Ba2LaRuO6 [Fm-3m, cubic] by HSE (remark: not the ground state) => maximum spin magnetic moment on a single atom 1.899 μB; vs measured: Ba2LaRuO6 (P-1): ordered moment = 1.96 μB (powder, for Ru, neutron diffraction)
Ba2OsInO6 [Fm-3m, cubic] by AM05 (remark: not the ground state) => maximum spin magnetic moment on a single atom 1.807 μB
MnCO3 [P2/c, monoclinic] by GGA-PBEsol (remark: not the ground state) => maximum spin magnetic moment on a single atom 4.306 μB; vs measured: MnCO3 (calcite, R-3c): ordered moment = 5 μB (for Mn)
CuWO3F2 [P21/m, monoclinic], silver-on-copper substitution, 1 of 4 replaced by r²SCAN => maximum spin magnetic moment on a single atom 0.774 μB